{"compound": "HfVO₄", "space_group": "Cmmm", "system": "biaxial ε∥ = -3%, (001) plane", "method": "AM05", "calculated band gap [eV]": 0.00}
{"compound": "CrTiNbN₃", "space_group": "P3m1", "system": "biaxial ε∥ = -1%, (0001) plane", "method": "DFT (PBEsol)", "volume [Å³/atom]": 9.3}
{"compound": "MgGe₂ZrO₅", "space_group": "P3m1", "method": "r2SCAN meta-GGA", "hole mass (harmonic mean over directions) [m_e]": 4.294}
{"compound": "Sn₂SeTe₃", "space_group": "P3m1", "method": "rev-vdW-DF2", "volume [Å³/atom]": 32.3}
{"compound": "Sn₃Si₇", "space_group": "R3m", "system": "biaxial ε∥ = -0.8%, (0001) plane", "method": "HSEsol", "calculated smallest direct gap [eV]": 0.773}
{"compound": "InSb", "space_group": "Immm", "system": "biaxial ε∥ = -0.5%, (100) plane", "method": "PET-OMAD-S (machine-learned potential)", "energy relative to the unstrained cell [meV/atom]": 0.380, "mean in-plane stress, positive in tension [GPa]": -0.460}
{"compound": "GeSiO₄", "space_group": "Cmmm", "system": "at 6 gigapascals", "method": "SevenNet-l3i5 (machine-learned potential)", "volume [Å³/atom]": 8.6}
{"compound": "AgPd₂FeO₄", "space_group": "C2/m", "system": "biaxial ε∥ = -3%, (001) plane", "method": "DFT (PBEsol)", "density of states within about 0.2 eV of the Fermi level [states/eV per atom]": 0.611, "spin polarisation near the Fermi level [%]": -20.87, "largest spin moment on one atom [μB]": 1.675, "mean in-plane stress, positive in tension [GPa]": -9.009}
{"compound": "InSbS₃", "space_group": "C2/m", "method": "r²SCAN+D3(BJ)", "calculated band gap [eV]": 0.00}
{"compound": "TiReS₂Te₂", "space_group": "P6̄m2", "method": "PBE+D3(BJ)", "formation energy [eV/atom]": -0.40}
{"compound": "CdCuO2", "space_group": "Pmc21", "method": "PET-OMat-S (machine-learned potential)", "remark": "doubtful: it relaxed to a cell whose proportions differ from the given one's by over 8%", "shear modulus (Hill average) [GPa]": 16.50, "Young's modulus (Hill average) [GPa]": 46.21}
{"compound": "1T-SnSe₂", "space_group": "P3̄m1", "method": "SevenNet-l3i5+D3(BJ) (machine-learned potential)", "volume [Å³/atom]": 26.2, "lab value": "volume = 25.64 Å³/atom (diffraction)"}
{"compound": "ScBiAl₂O₆", "space_group": "R3", "method": "PET-OMat-S (machine-learned potential)", "remark": "without LO-TO splitting", "highest zone-center phonon frequency [cm-1]": 696}
{"compound": "hexagonal ZnSe", "method": "DFT (PBEsol)", "remark": "without LO-TO splitting", "highest zone-center phonon frequency [cm-1]": 214, "lab value": "ZnSe (zinc blende, F-43m): highest zone-centre phonon = 205 cm⁻¹ (powder, 300 K, Raman scattering)"}
{"compound": "cubic LaAlO₃", "system": "+2.4% (001) biaxial strain, out-of-plane dimension fixed", "method": "DFT (PBE)", "remark": "doubtful", "hole mass (harmonic mean over directions) [m_e]": 0.933}
{"compound": "WSiC2", "space_group": "P63mc", "system": "-4.5% uniaxial strain along [0001]", "method": "MACE-MPA-0 (machine-learned potential)", "volume [Å³/atom]": 11.6}
{"compound": "Ba₂SrZr₃O₉", "space_group": "P4/mmm", "method": "DFT (PBE)", "density [g/cm³]": 5.763, "mean distance to the nearest neighbour [Å]": 2.274, "lattice constant a [Å]": 4.215, "lattice constant c [Å]": 12.65, "mean distance from the Zr site to its first shell of neighbours [Å]": 2.105}
{"compound": "TaNb4C5", "space_group": "R-3m", "system": "+4.5% biaxial strain in the (0001) plane", "method": "LAK", "remark": "doubtful: the k-mesh, or the interpolation on it, may be too coarse", "density of states within about 0.2 eV of the Fermi level [states/eV per atom]": 0.399}
{"compound": "FeCo2Nb2O8", "space_group": "C2/c", "method": "PBE+U", "calculated gap between filled and empty bands at the mesh's k-points, which can be wider than the band gap (0 if under 0.1 eV) [eV]": 2.25}
{"compound": "GeSi3O8", "space_group": "C2/m", "system": "+1.5% biaxial strain in the (100) plane, other dimensions held", "method": "DFT (PBEsol)", "mean electron effective mass [m_e]": 0.40}
{"compound": "Ta₂NbW₂C₅", "space_group": "R3̄m", "method": "SCAN", "remark": "doubtful", "density of states within about 0.2 eV of the Fermi level [states/eV per atom]": 0.307}
{"compound": "Ni₃Au", "space_group": "Imm2", "system": "biaxial ε∥ = +0.5%, (010) plane", "method": "DFT (PBEsol)", "lattice constant a [Å]": 2.680, "lattice constant b [Å]": 8.378, "lattice constant c [Å]": 4.366, "density [g/cm³]": 12.64, "mean distance to the nearest neighbour [Å]": 2.486, "shortest distance from Au to its first shell of neighbours [Å]": 2.548}
{"compound": "Ag₂MnGeS₄", "space_group": "I4̄2m", "method": "PET-OMat-S (machine-learned potential)", "remark": "not the ground state", "formation energy [eV/atom]": -0.18}
{"compound": "Sb₂S₃", "system": "two-dimensional crystal, isotropic in-plane strain of -1%", "method": "SCAN", "ionization energy [eV]": 5.96}